Simulation summary

rutile GeO2 [P42/mnm] by HSEsol => computed electronic band gap 3.0 eV [measured: band gap = 4.68 eV (rutile)]
GeTiO4 [Cmmm], same cell size and shape as GeSiO4 by B3LYP => computed electronic band gap 3.5 eV
ruthenium monosilicide (RuSi) [P63/mmc], hexagonal wurtzite as starting point by HSE06 => computed electronic band gap 0.0 eV [measured: RuSi (P213): band gap = 0.31 eV (activated resistivity)]
t-zirconium(IV) oxide, (001) in-plane biaxial strain of +3% by PBE0@PBE => computed electronic band gap 6.2 eV [measured: unstrained ZrO2 (tetragonal, P42/nmc): band gap = 5.8 eV]
ScTi3C4 (scandium titanium carbide) [Cmmm], (010) in-plane biaxial strain of +3% by PBE => computed electronic band gap 0.0 eV
PtVSi (platinum vanadium silicide) [P63/mmc] by rSCAN => computed electronic band gap 0.0 eV
MnGaSe2I [P2/m] by HSE06 => computed electronic band gap 1.2 eV
TlBiCr2O6 [Pmm2], on the lattice of TlBiMo2O6 by HSE06 => computed electronic band gap 0.0 eV
ordered Ta0.25Nb0.75N [Pmm2], (001) in-plane biaxial strain of -1.5% by PBEsol => computed electronic band gap 0.0 eV
Cd2AsCl [P3m1] by r²SCAN => computed electronic band gap 0.0 eV
α-trizinc diphosphide by LDA => computed electronic band gap 0.2 eV [measured: band gap = 1.5 eV]
WSeS [P-6m2] by optB86b-vdW => computed electronic band gap 0.6 eV [measured: WSeS (P3m1): optical gap = 1.9 eV (film, 1 layer, 0 K, photoluminescence)]
rutile TiO2 [P42/mnm], +2.4% biaxial strain in the (100) plane by r2SCAN0 => computed electronic band gap 4.4 eV [measured: unstrained TiO2 (rutile, P42/mnm): band gap = 3.0 eV]
NaLaZr2O6 (sodium lanthanum zirconium oxide) [Fm-3m] by PBE0@PBE => computed electronic band gap 5.4 eV
LiLaPbP2 (lithium lanthanum lead phosphide) [Pmmm] by revTPSS => computed electronic band gap 0.0 eV
Ga3ScO6 [R-3], R-3 order with 29% unlike pairs by r²SCAN => computed electronic band gap 4.1 eV